First-principles data

ordered Hf0.5Zr0.5O2 in No. 115; PBE; computed minimum direct band gap: 4.385 eV
BiBr4Li, 2D slab, +1% biaxial strain in its plane; HSE06; conduction band minimum below the vacuum level: 4.34 eV
GaAlN2 in P3m1, +2% biaxial strain in the (0001) plane; PBEsol; cell length a: 3.209 Å; c lattice constant: 5.043 Å; theoretical density: 4.605 g/cm^3; mean distance to the closest neighbouring atom: 1.924 Å; d_min(Al–first shell): 1.904 Å; first-shell Al bond distance (max.): 1.932 Å
CaCo4MnO8 in No. 216; r²SCAN; max. atomic spin moment m_s: 4.370 μ_B
Ba3HfO9Ti2 in No. 38; TPSS; electron band mass: 1.78 m₀
Ce2NiSi3 in P-6m2; SevenNet-l3i5 (machine-learned potential); average volume per atom: 19.2 Å3/atom
YPtSb in F-43m, +1% biaxial strain in the (001) plane; LDA (remark: doubtful: the gap is so narrow that the bands may be crossed or inverted); computed minimum direct band gap: 0.093 eV [lab value: unstrained YPtSb (F-43m): band gap = 0.16 eV (high-temperature resistivity)]
KSScTe in No. 160, +1.5% uniaxial strain along [11-20]; MACE-MPA-0+D3(BJ) (machine-learned potential); average volume per atom: 26.7 Å3/atom
FePd in Pm-3m; r²SCAN (remark: not the ground state); average volume per atom: 14.0 Å3/atom
ZrO2 in Pbcn, +6.75% shear strain between [100] and [001]; rigid-ion Morse (force field); E(ε) − E(0): 27.27 meV per atom; shearing stress (τ): 10.09 GPa
cubic BaO3Ti in No. 221, +2% biaxial strain in the (001) plane, other dimensions held; WC; E(ε) − E(0): 12.78 meV per atom; average in-plane stress (tensile positive): 7.692 GPa
Mo3S6Se2W in No. 8, at 6 GPa; PBE+D3(BJ); hole effective mass (harmonic mean over directions): 0.605 m₀
TaSi3C2Ge2 in Cmm2; PBEsol (remark: doubtful: it includes the strain energy of another functional's geometry); formation energy per atom: 0.31 eV atom⁻¹
Mg2O3Zn in No. 187, +1% biaxial strain in the (0001) plane, other dimensions held; mBJ; electron band mass: 0.44 m₀
N2OSiTi in No. 9, +2.4% biaxial strain in the (010) plane; PBEsol; computed band gap E_g: 2.35 eV
ordered Ge0.25Si0.75 in No. 160, +2% biaxial strain in the (0001) plane; Tersoff (force field) (remark: without LO-TO splitting); highest phonon wavenumber at q = 0 (without LO–TO splitting): 501 cm^-1 [lab value: Ge0.25Si0.75 (diamond-type random alloy, Fd-3m): highest zone-centre phonon = 502 cm⁻¹ (film, 300 K, Raman scattering)]
KSrAl7Ge in P4mm; rSCAN (remark: doubtful: it includes the strain energy of another functional's geometry); formation energy per atom: -0.17 eV atom⁻¹
AuInSb2 in No. 156; r2SCAN+rVV10; average volume per atom: 31.2 Å3/atom
AlCr2CuSe6 in No. 146; MACE-MPA-0 (machine-learned potential); K_0: 38 GPa
WHfCSi in R3m; MACE-MPA-0 (machine-learned potential); formation energy per atom: -0.35 eV atom⁻¹
PbZnTe2, sheet, +1% biaxial strain in its plane; PBE0@PBE; conduction band minimum below the vacuum level: 3.99 eV
AuMn4Zn3 in No. 123, +1% uniaxial strain along [100]; LAK; DOS near E_F (about ±0.2 eV): 0.402 states/eV per atom; near-E_F spin polarization: -30.61 %; max. atomic spin moment m_s: 4.034 μ_B
ordered Na0.5Li0.5Te in No. 194; LDA (remark: without LO-TO splitting); highest phonon wavenumber at q = 0 (without LO–TO splitting): 237 cm^-1
LiLaVAs2 in Pmmm, no spin; LDA; DOS near E_F (about ±0.4 eV): 0.882 states/eV per atom; energy difference E − E_FM (reference initialized as FM): 90.24 meV per V atom
Au3Pd in No. 59; LAK; DOS near E_F (about ±0.2 eV): 0.267 states/eV per atom
ordered Si0.75Ge0.25O2 in No. 5, +1.12% shear strain between [010] and [001]; rigid-ion Morse (force field); E(ε) − E(0): 0.342 meV per atom; shearing stress (τ): 0.676 GPa
InGa2Al2P5 in Imm2, -3.6% biaxial strain in the (010) plane; revTPSS; hole effective mass (harmonic mean over directions): 0.293 m₀
Al2AsSb in P-4m2, +2% biaxial strain in the (001) plane; MACE-MPA-0 (machine-learned potential); E(ε) − E(0): 4.730 meV per atom; average in-plane stress (tensile positive): 1.398 GPa
AlAsInSb in No. 156, on the lattice of InAlPSb; AM05; computed minimum direct band gap: 0.165 eV
RbBiTe2 in P63/mmc; PET-OMat-S (machine-learned potential); modulus of rigidity (Hill average): 12.73 GPa; E_VRH: 32.48 GPa; elastic constant C11: 41.01 GPa; elastic constant C12: 16.12 GPa; elastic constant C13: 16.17 GPa; elastic constant C33: 38.04 GPa
Cu2Sc in No. 139; r2SCAN+rVV10; DOS near E_F (about ±0.2 eV): 0.352 states/eV per atom; ⟨v_F⟩: 5.363 10⁵ m/s
cubic perovskite O3PbTi; PBE; average volume per atom: 12.6 Å3/atom [lab value: O3PbTi (P4mm): volume = 12.62 Å³/atom (298 K, diffraction)]